{"compound": "h-WO₃", "space_group": "P6/mmm", "method": "DFT (PBE)", "incompressibility [GPa]": 181, "measured": "WO3 (P21/c): bulk modulus = 27 GPa"}
{"compound": "tetragonal NaLaHf₂O₆", "space_group": "P4/mmm", "method": "SevenNet-l3i5 (machine-learned potential)", "incompressibility [GPa]": 170}
{"compound": "orthorhombic YSc₂In₃N₆", "space_group": "Imm2", "method": "PET-OMAD-S (machine-learned potential)", "incompressibility [GPa]": 177}
{"compound": "orthorhombic In₂AlSbAs₂", "space_group": "Imm2", "system": "on the lattice of In2GaSbAs2", "method": "DFT (PBEsol)", "incompressibility [GPa]": 56}
{"compound": "tetragonal FeYAsS", "space_group": "P4/nmm", "method": "SevenNet-l3i5 (machine-learned potential)", "remark": "doubtful: it relaxed to a cell whose proportions differ from the given one's by over 8%", "incompressibility [GPa]": 78}
{"compound": "Ti₃C₂Si MAX phase", "method": "r2SCAN meta-GGA", "incompressibility [GPa]": 192, "measured": "bulk modulus = 187 GPa (polycrystal)"}
{"compound": "Ni", "space_group": "Fm-3m", "method": "r2SCAN meta-GGA", "incompressibility [GPa]": 227, "measured": "bulk modulus = 190 GPa (fcc)"}
{"compound": "tetragonal BaZrO₂Se", "space_group": "P4/mmm", "method": "MACE-MPA-0 (machine-learned potential)", "incompressibility [GPa]": 90}
{"compound": "tetragonal Pb₄SnTe₅", "space_group": "I4/mmm", "method": "PET-MAD-S 1.6 (machine-learned potential)", "incompressibility [GPa]": 39}
{"compound": "hexagonal TaSiC₂", "space_group": "P6₃mc", "method": "MACE-MPA-0 (machine-learned potential)", "incompressibility [GPa]": 165}
{"compound": "gamma-Ag₃SI", "method": "DFT (PBE)", "incompressibility [GPa]": 41}
{"compound": "fluorite TiO2", "space_group": "Fm-3m", "method": "r2SCAN meta-GGA", "incompressibility [GPa]": 275, "measured": "TiO2 (phase not stated): bulk modulus = 214 GPa (adiabatic)"}
{"compound": "orthorhombic RbBF₄", "space_group": "Cmcm", "method": "DFT (PBEsol)", "incompressibility [GPa]": 14}
{"compound": "monoclinic CuCo₂AlO₄", "space_group": "C2/m", "method": "PET-OMAD-S (machine-learned potential)", "incompressibility [GPa]": 189}
{"compound": "trigonal PtHgIn", "space_group": "P3m1", "system": "P3m1 order with 67% unlike pairs", "method": "PET-MAD-S 1.6 (machine-learned potential)", "incompressibility [GPa]": 93}
{"compound": "orthorhombic Ti₄WN₅", "space_group": "Immm", "method": "SevenNet-0 (machine-learned potential)", "incompressibility [GPa]": 301}
{"compound": "trigonal Al₂CS", "space_group": "P3m1", "system": "on the lattice of Ga2CS", "method": "PET-OMat-S (machine-learned potential)", "incompressibility [GPa]": 58}
{"compound": "tetragonal BiSmCuO₄", "space_group": "I4mm", "method": "MACE-MPA-0 (machine-learned potential)", "incompressibility [GPa]": 99}
{"compound": "hexagonal CaCdAsBr", "space_group": "P-6m2", "method": "DFT (PBEsol)", "incompressibility [GPa]": 39}
{"compound": "orthorhombic LiLaGeP₂", "space_group": "Pmmm", "method": "PET-OMAD-S (machine-learned potential)", "incompressibility [GPa]": 62}
{"compound": "orthorhombic TaW", "space_group": "Cmmm", "method": "DFT (PBEsol)", "incompressibility [GPa]": 262}
{"compound": "LiCa2Tl", "space_group": "Fm-3m", "method": "MACE-MPA-0 (machine-learned potential)", "incompressibility [GPa]": 23}
{"compound": "TiSiO4", "space_group": "P2", "method": "DFT (PBEsol)", "incompressibility [GPa]": 14}
{"compound": "4H-Ag", "space_group": "P6₃/mmc", "method": "DFT (PBEsol)", "incompressibility [GPa]": 118, "measured": "Ag (fcc, Fm-3m): bulk modulus = 100 GPa (commercial purity)"}